Computed values

We ran GGA-PBE on Ca2HfZrO6 [Fm-3m] and found that its lowest q = 0 optical phonon frequency ν_opt (minus sign if imaginary) is -228.8 cm-1.
We ran PET-OMAD-S (machine-learned potential) on C2 Ge1 Sn3 [P3m1] and found that its formation energy from the elements is 0.66 eV/atom.
When Hf3 N4 Sc1 [Pm-3m] (on the lattice of Hf3TiN4) is calculated with GGA-PBEsol, the near-Fermi-level density of states (DOS, window half-width ≈ 0.2 eV) is 0.247 states/eV per atom.
When Co2 Fe3 Pd2 [R3m] (-3.6% uniaxial strain along [0001]) is calculated with SevenNet-0 (machine-learned potential), the energy relative to the unstrained structure is 14.70 meV atom⁻¹ and the uniaxial stress (+ tensile, − compressive) is -9.325 GPa.
When Pt2 Sn1 Ta1 Te8 [P2/m] is calculated with DFT-LDA (remark: doubtful: it includes the strain energy of another functional's geometry), the formation energy from the elements is -0.22 eV/atom.
When Mg1 O2 Zn1 (alloy, P63mc) is measured, the band gap is 4.5 eV (film). When Mg1 O2 Zn1 [P3m1] is calculated with GW (G₀W₀@PBE), the theoretical min. direct gap is 3.243 eV.
When InGaAs2 [P-4m2] (on the lattice of InGaSb2) is calculated with GGA-PBEsol, the compression modulus is 17 GPa.
We ran GGA-PBE on a 2D form of Mo2 S1 Se3 (remark: doubtful) and found that its IP is 5.30 eV.